* CaFeF4 (I4/mcm, #140): r²SCAN+U largest atomic moment 3.46 μB, magnetisation 0.00 T, lead of parallel spins over the best other order -2 meV per magnetic atom
* Hg2TaBr6 (P-1, #2): r²SCAN+rVV10 volume 30.0 Å³ per atom
* AlSCl (Pmn2_1, #31): HSE06 computed band gap 4.90 eV
* CsCrF3 (P4/mbm, #127): r²SCAN+U magnetic moment 0.00 μB per atom
* AlB2-type gadolinium diboride: PBE density 8.00 g/cm³, cohesive energy 5.87 eV/atom, states at Fermi level 0.45 per eV per atom; vs expt.: density 7.92 g/cm³ (hexagonal)
* Y3FeAl3Ge2 (P-62m, #189): r2SCAN bulk modulus 90 GPa
* HfZrN3 (C2/m): HSE06 computed band gap 2.51 eV
* Li4Ni3W2O11 (P1, #1): a learned potential, on a structure that the potential relaxed and DFT didn't volume by a learned potential, on a structure that it relaxed and DFT didn't 9.65 Å³ per atom, formation energy by a learned potential, on a structure that it relaxed and DFT didn't -2.007 eV per atom, energy above rivals by a learned potential, on a structure that it relaxed and DFT didn't 52 meV per atom
* Ca2PdGe3 (P6/mmm): PBE volume 22.4 Å³ per atom; vs expt.: volume 21.82 Å³/atom (diffraction)
* LaInBr4 (Pmc2_1, #26): HSE06 computed band gap 2.95 eV
* Ir2FeGa (Fm-3m, #225): PBE density 15.18 g/cm³, energy above competing phases 31 meV/atom, cohesive energy 5.76 eV/atom, states at Fermi level 0.77 per eV per atom
* CuNi(CN)4 (Cmcm): r²SCAN+rVV10 magnetic moment 0.00 μB per atom
* Na4TaO4Cl (P-1, #2): PBE computed least direct gap 4.14 eV
* yttrium monochloride (YCl) (R-3m, #166): PBE volume 31.2 Å³ per atom
* Pb6Cu2Sn2Se9 (R-3m, #166): r2SCAN density 7.56 g/cm³, energy above competing phases 46 meV/atom, cohesive energy 3.35 eV/atom
* Pb2BiO2(PO4) (Cmc2_1, #36): r2SCAN magnetic moment 0.00 μB per atom
* Cs2PoCl6 (Fm-3m): r2SCAN reflectance at 58.4 nm by TDDFT 12.5 %, reflectance at 30.4 nm by TDDFT 0.29 %, depth of absorption at 58.4 nm by TDDFT 10.2 nm, depth of absorption at 30.4 nm by TDDFT 138.7 nm
* AgNiCl3 (R-3c, #167): r²SCAN+rVV10 largest altermagnetic splitting 0.11 eV, lead of the best altermagnetic order over the best other 39.7 meV per magnetic atom
* Ag2PdCl6 (P-31m, #162): DD-r²SCANH with spin-orbit coupling computed band gap 0.70 eV
* Cs2Rh3Hg2Pb5 (P-62m, #189): r2SCAN formation energy -0.23 eV per atom
* MnFeO3(OH) (P2, #3): r²SCAN+rVV10 magnetic moment 0.29 μB per atom
* ZnPdTeO6 (P312, #149): r2SCAN volume 11.2 Å³ per atom
* PaO2Cl (P63/mmc): r²SCAN+rVV10 volume 16.9 Å³ per atom
* BaOs2Ir4P2 (P4/mmm, #123): r2SCAN density 14.43 g/cm³, cohesive energy 6.44 eV/atom, states at Fermi level 0.44 per eV per atom